Calculations on Co3Pt2Ni3 in P-4m2 with CHGNet 0.3.0 (machine-learned potential) yield a V/N of 12.1 Å³/atom.
With DFT (PBEsol), we obtain for In$_{4}$AlBAs$_{6}$ in P3m1, trigonal an E$_{f}$ of -0.01 eV/atom.
With r2SCAN+rVV10, we obtain for ordered SnS$_{0.5}$Se$_{0.5}$ in P4/nmm, tetragonal a calculated band gap of 0.76 eV.
With r2SCAN+D3(BJ), we obtain for Mo3ReS8 in No. 187 (-3.6% biaxial strain in the (0001) plane) an a-axis length of 3.065 Å, a lattice parameter c of 24.97 Å, a theoretical density of 5.973 g/cm³, an average nearest-neighbor distance ⟨d$_{NN}$⟩ of 2.384 Å, a minimum distance from Re to its nearest neighbors of 2.397 Å and a first-shell Re bond distance (max.) of 2.397 Å.
With DFT (r2SCAN), we obtain for TiTaSi$_{2}$ in P$\bar{6}$m2, hexagonal (+3.38% [11$\bar{2}$0]/[0001] shear strain) an average nearest-neighbor distance ⟨d$_{NN}$⟩ of 2.623 Å, a minimum distance from Ta to its nearest neighbors of 2.661 Å and a first-shell Ta bond distance (max.) of 2.929 Å.
With DFT (PBEsol), we obtain for Ga2AlInAsBi3 in Cm (-1% uniaxial strain along [010]) a total energy per atom referenced to zero strain of 0.485 meV atom⁻¹ and a uniaxial stress (tension positive) of -0.502 GPa.
Calculations on AuSb2GaTe5 in P3m1 with LAK yield an average DOS within approximately ±0.4 eV of the Fermi level of 0.360 states/eV per atom.
With DFT (PBEsol), we obtain for Pt2NCl in P-4m2 (-0.8% biaxial strain in the (001) plane) an a-axis length of 3.013 Å, a lattice parameter c of 6.563 Å, a theoretical density of 12.25 g/cm³, an average nearest-neighbor distance ⟨d$_{NN}$⟩ of 2.120 Å, a minimum distance from N to its nearest neighbors of 2.002 Å and a first-shell N bond distance (max.) of 2.002 Å.
Calculations on Lu$_{2}$Ni$_{3}$Si$_{5}$ in Ibam, orthorhombic (+2% uniaxial strain parallel to [010]) with RPBE yield an average DOS within approximately ±0.4 eV of the Fermi level of 0.277 states/eV per atom.
With DFT (r2SCAN), we obtain for tin(IV) oxide in P6$_{2}$22, hexagonal a V/N of 22.7 Å³/atom. As measured, SnO2 (P42/mnm) has a volume of 11.92 Å³/atom (diffraction).
With DFT (PBEsol), we obtain for Pd$_{4}$GeHf in P$\bar{6}$m2, hexagonal an average DOS within approximately ±0.2 eV of the Fermi level of 0.588 states/eV per atom.
Calculations on B2 ScAl in Pm-3m (-0.5% biaxial strain in the (001) plane) with optB88-vdW (remark: without LO-TO splitting) yield a maximum zone-center phonon frequency (no LO-TO splitting) of 268 1/cm.